Compound; Space group; Case; Functional; Remark; Estimated Ce³⁺ 5d→4f emission energy [eV]
Sr2GeO4; No. 14; -; an estimate of Ce³⁺'s light (r²SCAN+U ΔSCF and a learned potential's force constants, scaled to measurement); -; 3.00
Sr2BN2I; No. 11; -; an estimate of Ce³⁺'s light (PBEsol ΔSCF and a learned potential's force constants, scaled to measurement); -; 2.62
Ba3SrSb2O9; P-1; -; an estimate of Ce³⁺'s light (r²SCAN+U ΔSCF and a learned potential's force constants, scaled to measurement); -; 2.82
Ca3Al2O6; No. 148; -; an estimate of Ce³⁺'s light (r²SCAN+U ΔSCF and a learned potential's force constants, scaled to measurement); in a strongly distorted host; 2.66
Gd2GeB2O8; P21/c; -; an estimate of Ce³⁺'s light (r²SCAN+U ΔSCF and a learned potential's force constants, scaled to measurement); -; 2.99
NaGdSe2; No. 166; -; an estimate of Ce³⁺'s light (PBEsol ΔSCF and a learned potential's force constants, scaled to measurement); -; 2.53
Sr5Al3F19; No. 87; -; an estimate of Ce³⁺'s light (r²SCAN+U ΔSCF and a learned potential's force constants, scaled to measurement); -; 4.14
BaHI; No. 129; -; an estimate of Ce³⁺'s light (r²SCAN+U ΔSCF and a learned potential's force constants, scaled to measurement); -; 2.63
Sr2TeF2; I4/mmm; -; an estimate of Ce³⁺'s light (PBEsol ΔSCF and a learned potential's force constants, scaled to measurement); -; 2.86
BaGa(BO3)F2; No. 176; -; an estimate of Ce³⁺'s light (r²SCAN+U ΔSCF and a learned potential's force constants, scaled to measurement); -; 4.68
KNa2GdBr6; No. 146; -; an estimate of Ce³⁺'s light (r²SCAN+U ΔSCF and a learned potential's force constants, scaled to measurement); -; 3.44
Sr2Zr7O16; No. 148; -; an estimate of Ce³⁺'s light (r²SCAN+U ΔSCF and a learned potential's force constants, scaled to measurement); -; 2.95
LiLuF4; I41/a; -; an estimate of Ce³⁺'s light (PBEsol ΔSCF and a learned potential's force constants, scaled to measurement); -; 4.02
SrHfO3; No. 148; -; an estimate of Ce³⁺'s light (r²SCAN+U ΔSCF and a learned potential's force constants, scaled to measurement); -; 3.29
Ca3MgTe4; No. 166; -; an estimate of Ce³⁺'s light (r²SCAN+U ΔSCF and a learned potential's force constants, scaled to measurement); -; 2.41
Li2SrSiS4; I-42m; -; an estimate of Ce³⁺'s light (r²SCAN+U ΔSCF and a learned potential's force constants, scaled to measurement); -; 3.11
BaY2O4; No. 62; site: Ba; an estimate of Ce³⁺'s light (r²SCAN+U ΔSCF and a learned potential's force constants, scaled to measurement); -; 2.78
LaOBr; No. 129; -; an estimate of Ce³⁺'s light (r²SCAN+U ΔSCF and a learned potential's force constants, scaled to measurement); -; 3.20
pyrochlore Y2Hf2O7; No. 227; -; an estimate of Ce³⁺'s light (PBEsol ΔSCF and a learned potential's force constants, scaled to measurement); -; 3.28
La2Mg2GeO7; No. 113; -; an estimate of Ce³⁺'s light (r²SCAN+U ΔSCF and a learned potential's force constants, scaled to measurement); -; 2.93
NaBaGaS3; Pnma; -; an estimate of Ce³⁺'s light (r²SCAN+U ΔSCF and a learned potential's force constants, scaled to measurement); -; 2.90
Ba2LuSbO6; No. 225; -; an estimate of Ce³⁺'s light (r²SCAN+U ΔSCF and a learned potential's force constants, scaled to measurement); -; 2.99
Ba3Pb2(BO3)3Br; C2221; -; an estimate of Ce³⁺'s light (r²SCAN+U ΔSCF and a learned potential's force constants, scaled to measurement); -; 3.47
Gd3(BO3)2(OH)3; No. 9; -; an estimate of Ce³⁺'s light (r²SCAN+U ΔSCF and a learned potential's force constants, scaled to measurement); -; 3.26